Simulation summary

## Pb3Cd2S2Te3 [R3m]
HLE17 results
calculated band gap: 0.66 eV

## Al6As5Sb [C222], pressurized to 2 GPa
B3LYP results
calculated band gap: 2.38 eV

## In5PSb4 [I-4]
HSE06 results
calculated band gap: 0.41 eV

## Ni2LaB2C [I4/mmm], fixed LaIr2B2C cell
r²SCAN results
calculated band gap: 0.00 eV

## AlCo2Si2 [P-3m1]
HSE12s results
calculated band gap: 0.00 eV

## K4SiGeP4 [I222], -2% uniaxial strain along [001]
HSE06 results
calculated band gap: 1.85 eV

## V2CuC [R3m]
PBEsol results
calculated band gap: 0.00 eV

## Sr6Se3TeS2 [C2/m]
r2SCAN0 results
calculated band gap: 3.88 eV

## WNiO4 [P2/c], +0.75% (010) biaxial strain
HSE06 results
remark: not the ground state
calculated band gap: 3.61 eV
experiment: unstrained WNiO4 (wolframite, P2/c): band gap = 2.97 eV

## CdZn2S2Se [I-4m2], at 2 GPa
HSEsol results
calculated band gap: 2.38 eV

## Ag3Ti [P6_3/mmc], +2% (0001) biaxial strain
HSE03 results
calculated band gap: 0.00 eV

## ZrWSi2 [Imm2]
r2SCAN+D3(BJ)-ATM+SOC results
calculated band gap: 0.00 eV

## CaOF [C2/m]
HSE06 results
calculated band gap: 5.67 eV

## wurtzite InAs, [11-20] axis strained uniaxially by -1%
HISS results
calculated band gap: 0.84 eV
experiment: InAs (wurtzite, P63mc): band gap = 0.48 eV (nanostructure, 10 K, polarized photocurrent spectroscopy)

## zinc-blende ZnS [F-43m]
TPSSh results
calculated band gap: 3.07 eV
experiment: band gap = 3.68 eV (zinc blende, direct, bulk)

## Ti2YN3 [I4/mmm], pressurized to 4.5 GPa
HSE06 results
calculated band gap: 0.00 eV